Simulation summary

HI3 (P21/m) by r2SCAN+D3(BJ) -> mean atomic volume 37.6 Å3/atom
CoB (No. 62) by HSE06 hybrid DFT -> mean atomic volume 7.4 Å3/atom; vs experiment: volume = 7.86 Å³/atom (diffraction)
B2PN (No. 122) by HSE06 hybrid DFT -> mean atomic volume 8.5 Å3/atom
Cd4Mg3S2Se5 (No. 160) by DFT (PBEsol) -> mean atomic volume 20.7 Å3/atom
Sc2In3AlN6 (P3m1), +2.4% biaxial strain in the (0001) plane by DFT (PBEsol) -> mean atomic volume 11.8 Å3/atom
Fe7Co5PtNi (P4mm), at 20 GPa by EAM (force field) -> mean atomic volume 10.5 Å3/atom
TiZr2C2 (No. 71) by DFT (PBEsol) -> mean atomic volume 14.0 Å3/atom
NiAuCu3In (No. 156) by HSE06 hybrid DFT -> mean atomic volume 14.1 Å3/atom
chalcopyrite CdSnAs2, (001) in-plane biaxial strain of -1.5% by PET-OMat-S (machine-learned potential) -> mean atomic volume 29.2 Å3/atom
Ba6Zn2GaIn3 (Immm) by HSE06 hybrid DFT -> mean atomic volume 37.2 Å3/atom
C16H16N2Te4 (No. 2) by r2SCAN+D3(BJ) -> mean atomic volume 12.3 Å3/atom
PtMoSe4 (C2/m) by rVV10 -> mean atomic volume 22.2 Å3/atom
PdAuSb2 (No. 164) by r2SCAN meta-GGA -> mean atomic volume 22.2 Å3/atom
GaAl6NAs6 (No. 8), uniaxially strained by +2.4% along [100] by MACE-MPA-0 (machine-learned potential) -> mean atomic volume 21.4 Å3/atom
ZrNi2Si2 (I4/mmm), -1% biaxial strain in the (100) plane by r2SCAN meta-GGA -> mean atomic volume 13.4 Å3/atom; vs experiment: unstrained ZrNi2Si2 (I4/mmm): volume = 13.61 Å³/atom (diffraction)
Sn7Ge5Si2 (No. 8) by DFT (PBEsol) -> mean atomic volume 27.9 Å3/atom
Rb2CdPbTe4 (I-42m) by DFT (PBEsol) -> mean atomic volume 35.4 Å3/atom
Cd2Hg2ZnSe3S2 (Cm), +2% biaxial strain in the (100) plane by HSE06 hybrid DFT -> mean atomic volume 27.0 Å3/atom
Cs2Ca2H2Cl3F (No. 69) by DFT (PBEsol) -> mean atomic volume 24.6 Å3/atom
Co5In2Ni (R3m) by PET-OMat-S (machine-learned potential) -> mean atomic volume 13.8 Å3/atom
Ge6Si5C5 (No. 8), at 2 GPa by SevenNet-0 (machine-learned potential) -> mean atomic volume 14.4 Å3/atom
SnAt2 (No. 166) by r2SCAN+rVV10 -> mean atomic volume 42.9 Å3/atom
Cs4ZnCdSb2H2 (No. 6), uniaxially strained by -1% along [001] by HSE06 hybrid DFT -> mean atomic volume 37.9 Å3/atom
Na2CuCl3 (No. 139) by HSE06 hybrid DFT -> mean atomic volume 20.6 Å3/atom
Sn3Bi4 (No. 215), at 2 GPa by r2SCAN meta-GGA -> mean atomic volume 35.9 Å3/atom
Ti3Al (P63/mmc), +1.2% biaxial strain in the (10-10) plane by SevenNet-0 (machine-learned potential) -> mean atomic volume 16.7 Å3/atom; vs experiment: unstrained Ti3Al (P63/mmc): volume = 16.72 Å³/atom (300 K, diffraction)
MnBiO3 (No. 221) by DFT-LDA -> mean atomic volume 11.2 Å3/atom
LiNbO3-type MgTiO3, (0001) in-plane biaxial strain of -1% by r2SCAN meta-GGA -> mean atomic volume 10.1 Å3/atom; vs experiment: unstrained MgTiO3 (R-3): volume = 10.25 Å³/atom (diffraction)
MgAgAlSe3 (No. 8), Cm atomic arrangement with 71% mixed pairs by SevenNet-l3i5+D3(BJ) (machine-learned potential) -> mean atomic volume 24.9 Å3/atom
IrPt4Ni3 (No. 139) by MACE-MPA-0 (machine-learned potential) -> mean atomic volume 13.9 Å3/atom
MnAl6Si2 (No. 189) by DFT (PBEsol) -> mean atomic volume 15.1 Å3/atom
Pt2PdNi3 (No. 10) by MACE-MPA-0 (machine-learned potential) -> mean atomic volume 13.3 Å3/atom